First-principles data

## tetradymite-type Sb2SeTe2
PET-MAD-S 1.6+D3(BJ) (machine-learned potential) results
volume: 31.0 Å³ per atom
experiment: volume = 30.32 Å³/atom (302 K, diffraction)

## Al3Ga3N5As (space group P3m1)
SevenNet-0 (machine-learned potential) results
volume: 13.1 Å³ per atom

## rhombohedral scandium iron vanadium oxide (Sc2FeVO6) (space group R3), -0.8% biaxial strain in the (0001) plane
HSE results
volume: 10.8 Å³ per atom

## LaCuPb (space group P63mc), +0.75% biaxial strain in the (10-10) plane
GGA-PBEsol results
volume: 24.6 Å³ per atom

## trigonal ZrSn3S7Te (space group P3m1), +1.6% uniaxial strain along [1-100]
r2SCAN+rVV10 results
volume: 24.4 Å³ per atom

## Pb4SnS2Se3 (space group R3m)
r²SCAN results
volume: 27.9 Å³ per atom

## PtAuAg10 (space group Cm), +1.6% uniaxial strain along [010]
PET-MAD-S 1.6 (machine-learned potential) results
volume: 17.4 Å³ per atom

## monoclinic InSbSe2 (space group C2/c)
GGA-PBEsol results
volume: 26.9 Å³ per atom

## tetragonal cerium iridium aluminum silicide (CeIrAl4Si2) (space group P4/mmm)
GGA-PBEsol results
volume: 17.5 Å³ per atom

## rhombohedral beryllium zinc selenide (Be2Zn3Se5) (space group R3m)
r2SCAN+D4 results
volume: 20.3 Å³ per atom

## tetragonal lanthanum manganese platinum arsenide (La2MnPt3As4) (space group P-4m2), spins alternating (001) planes
GGA-PBEsol results
volume: 19.2 Å³ per atom

## Hf2TaWCr8 (space group P-4m2)
AM05 results
volume: 13.5 Å³ per atom

## tetragonal ordered PbCdSe0.5Te1.5 (space group I4/mmm)
r²SCAN results
volume: 30.3 Å³ per atom

## rhombohedral PbSrPBr (space group R3m), +1.5% uniaxial strain along [1-100]
r2SCAN+rVV10 results
volume: 31.0 Å³ per atom

## hexagonal intermetallic HfBi (space group P63/mmc)
rVV10 results
volume: 27.5 Å³ per atom

## hexagonal calcium nickel silicide (CaNiSi2) (space group P63/mmc)
r²SCAN results
volume: 17.2 Å³ per atom